{"formula": "FePd2O6", "sg": "P-31m", "xc": "r²SCAN+rVV10", "pressure derivative of the band gap [meV/GPa]": -54.8, "calculated change in band gap per unit volumetric strain [eV]": 2.45, "calculated logarithmic volume derivative of the minimum direct bandgap [eV]": 1.83, "fractional change in magnetic moment per fractional change in volume": 0.11, "bulk modulus [GPa]": 44.7}
{"formula": "antifluorite K2Po", "xc": "r²SCAN+rVV10 shifted to the HSE06 gap", "α_dir(589 nm) [per μm]": 0.00, "ideal solar cell efficiency η (thickness L = 0.5 μm, direct absorption) [%]": 13.9}
{"formula": "Ru2PdZn9", "sg": "P4/mmm", "xc": "DFT (r2SCAN)", "volume per atom [Å3/atom]": 13.5}
{"formula": "Pb3Al2F12", "sg": "P21/c", "xc": "DFT (r2SCAN)", "hole effective mass at 3° from the a axis [m0]": 16, "hole effective mass along b [m0]": 31, "m* of holes at 3° from the normal to (001) [m0]": 48}
{"formula": "CaGa2SiO6", "sg": "C2/c", "xc": "DFT (r2SCAN)", "calculated logarithmic volume derivative of the minimum direct bandgap [eV]": -1.40, "bulk modulus [GPa]": 66.4}
{"formula": "Na2Pb3NpSe6", "sg": "C2/m", "xc": "r²SCAN+rVV10", "nearest-neighbour Np–Se distance [Å]": 2.82, "nearest-neighbour Na–Se distance [Å]": 2.98, "nearest-neighbour Pb–Se distance [Å]": 2.98}
{"formula": "C4H2O4N2", "sg": "P21/c", "xc": "r²SCAN+rVV10", "K0 [GPa]": 25}
{"formula": "Ba7Ga10", "sg": "R-3m", "xc": "DFT (r2SCAN)", "plasma energy [eV]": 2.17, "rms Fermi velocity ⟨v_F²⟩^(1/2) [×10⁵ m/s]": 3.73, "λ × ρ0 [×10⁻¹⁶ Ω m²]": 45.5, "ωp,min [eV]": 1.38, "Drude plasma energy (maximum over directions) [eV]": 2.47, "ρ × λ (best axis) [×10⁻¹⁶ Ω m²]": 35.8}
{"formula": "Mg2HfTaN4", "sg": "P2/m", "xc": "DFT (r2SCAN)", "real part of the dielectric function at 633 nm": 2.5, "imaginary permittivity ε″ at 633 nm": 0.40}
{"formula": "K3BN2", "sg": "R-3c", "xc": "DFT (r2SCAN)", "ΔE(VB1–VB2) [eV]": 0.00}
{"formula": "YScAu4Al2", "sg": "R-3m", "xc": "DFT (r2SCAN)", "density of states at the Fermi level [per eV per atom]": 0.37}
{"formula": "CaMg12", "sg": "I4/mmm", "xc": "DFT (r2SCAN)", "plasma energy [eV]": 4.70, "rms Fermi velocity ⟨v_F²⟩^(1/2) [×10⁵ m/s]": 7.22, "λ × ρ0 [×10⁻¹⁶ Ω m²]": 17.2, "ωp,min [eV]": 4.40, "Drude plasma energy (maximum over directions) [eV]": 5.26, "ρ × λ (best axis) [×10⁻¹⁶ Ω m²]": 14.9}
{"formula": "La6SnSb", "sg": "P4/mmm", "xc": "DFT (r2SCAN)", "hyperbolic window width [eV]": 0.00, "average interband ε₂ between 800 and 2500 nm": 43}
{"formula": "NbV3Sn2C2", "sg": "P3m1", "xc": "DFT (r2SCAN)", "avg. Bader vol. (Nb) [Å^3]": 13.7, "avg. Bader vol. (V) [Å^3]": 9.7, "avg. Bader vol. (Sn) [Å^3]": 23.4, "avg. Bader vol. (C) [Å^3]": 11.6}
{"formula": "Sc5Rh4Zn", "sg": "P4/mmm", "xc": "DFT (r2SCAN)", "Sc 3d PDOS at EF (states/eV/Sc atom)": 0.32, "Rh 4d PDOS at EF (states/eV/Rh atom)": 0.21, "Zn 3d PDOS at EF (states/eV/Zn atom)": 0.011}
{"formula": "YRh2Ga5", "sg": "Immm", "xc": "DFT (r2SCAN)", "nearest-neighbour Rh–Ga distance [Å]": 2.40, "nearest-neighbour Y–Rh distance [Å]": 3.22}
{"formula": "CuAgAu6", "sg": "P4/mmm", "xc": "DFT (r2SCAN)", "reflectivity for light of wavelength 450 nm [%]": 44, "reflectivity for light of wavelength 550 nm [%]": 58, "reflectivity for light of wavelength 633 nm [%]": 84, "reflectivity for light of wavelength 650 nm [%]": 88}
{"formula": "La5RhIr2", "sg": "Cmcm", "xc": "DFT (r2SCAN)", "La 5d PDOS at EF (states/eV/La atom)": 0.67, "La 4f PDOS at EF (states/eV/La atom)": 0.051, "Rh 4d PDOS at EF (states/eV/Rh atom)": 0.12, "Ir 5d PDOS at EF (states/eV/Ir atom)": 0.093}
{"formula": "Ca3Zn2Ga9", "sg": "Immm", "xc": "DFT (r2SCAN)", "interband contribution to ε2 at 0.5 eV": 93, "interband contribution to ε2 at 0.75 eV": 53, "interband contribution to ε2 at 1 eV": 38, "interband contribution to ε2 at 1.25 eV": 26, "interband contribution to ε2 at 1.5 eV": 25, "interband contribution to ε2 at 2 eV": 31}
{"formula": "FeCoRuGa", "sg": "F-43m", "xc": "DFT (r2SCAN)", "nearest-neighbour Co–Ga distance [Å]": 2.53, "nearest-neighbour Fe–Co distance [Å]": 2.53, "nearest-neighbour Fe–Ru distance [Å]": 2.53}
{"formula": "C4H12BrP", "sg": "P63mc", "xc": "r²SCAN+rVV10", "pressure derivative of the band gap [meV/GPa]": 299, "calculated change in band gap per unit volumetric strain [eV]": -2.33, "calculated logarithmic volume derivative of the minimum direct bandgap [eV]": -2.37, "bulk modulus [GPa]": 7.8}
{"formula": "MnPt3Sb8", "sg": "R-3", "xc": "DFT (r2SCAN)", "remark": "metallic, and in good metals electrons carry most of the heat", "B/G ratio": 1.75, "longitudinal wave velocity [km s⁻¹]": 4.20, "shear wave velocity [km s⁻¹]": 2.39, "mean sound velocity vm [km s⁻¹]": 2.66, "Debye temperature TD [K]": 278, "minimum phonon thermal conductivity [W/m·K]": 0.62}
{"formula": "Nb2SiTe4", "sg": "P21/c", "observed": "Nb2SiTe4 (monoclinic layered, P21/c): band gap 0.39 eV (77 K, scanning tunnelling spectroscopy)", "xc": "hybrid DFT (HSE06)", "calculated smallest direct band-gap energy Eg,dir [eV]": 0.59, "calculated electronic band gap Eg with SOC included [eV]": 0.35, "calculated Eg^dir (with SOC) [eV]": 0.57}
{"formula": "V3O5F", "sg": "Pm", "xc": "r²SCAN+U", "elastic constant C44 [GPa]": 110, "elastic constant C55 [GPa]": 52.3, "elastic constant C66 [GPa]": 100, "elastic constant C15 [GPa]": 3.5, "elastic constant C25 [GPa]": -1.2, "elastic constant C35 [GPa]": -2.5}
{"formula": "Mg5Zr", "sg": "P4/mmm", "xc": "DFT (r2SCAN)", "color coordinate L*": 92, "a* coordinate in CIELAB color space": -1, "b*": 1, "CIELAB chroma": 1}
{"formula": "Hf2AgC", "sg": "Cmcm", "xc": "DFT (r2SCAN)", "hyperbolic window width [eV]": 0.00, "average interband ε₂ between 800 and 2500 nm": 31}
{"formula": "NaSn2Sb2", "sg": "R-3m", "xc": "r²SCAN+rVV10", "normalized first moment of the occupied Sb 5p projected density of states about EF [eV]": -2.07}
{"formula": "CaC2", "sg": "R-3m", "xc": "DFT (r2SCAN)", "carbon 2p occupation number per atom": 3.3, "centroid of the occupied C 2p PDOS (E_VBM = 0) [eV]": -2.04}
{"formula": "ordered Hg0.5Zn0.5S", "sg": "Pmn21", "xc": "DFT (r2SCAN)", "electron mass parallel to the a-axis [m0]": 0.13, "conduction-band effective mass along b [m0]": 0.13, "electron effective mass me* along the c direction [m0]": 0.15}
{"formula": "Ta2Mn3Si", "sg": "P63/mmc", "xc": "DFT (r2SCAN)", "density of states at the Fermi level with spin-orbit coupling [per eV per atom]": 0.74, "binding energy per atom relative to free atoms (SOC included) [eV atom⁻¹]": 5.25}
{"formula": "La7MnCl12", "sg": "R-3", "xc": "r²SCAN+rVV10 shifted to the HSE06 gap", "zero-frequency electronic refractive index": 2.99, "high-frequency dielectric constant ε∞": 8.95, "refractive index at 589 nm": 2.25, "static electronic birefringence": 1.305, "birefringence at a wavelength of 589 nm": 0.361, "direct absorption onset at α = 1 μm⁻¹ [eV]": 0.53}
{"formula": "Y4Ir2Au", "sg": "R-3m", "xc": "DFT (r2SCAN)", "remark": "metallic, and in good metals electrons carry most of the heat", "B/G ratio": 2.73, "longitudinal wave velocity [km s⁻¹]": 3.96, "shear wave velocity [km s⁻¹]": 1.97, "mean sound velocity vm [km s⁻¹]": 2.21, "Debye temperature TD [K]": 230, "minimum phonon thermal conductivity [W/m·K]": 0.54}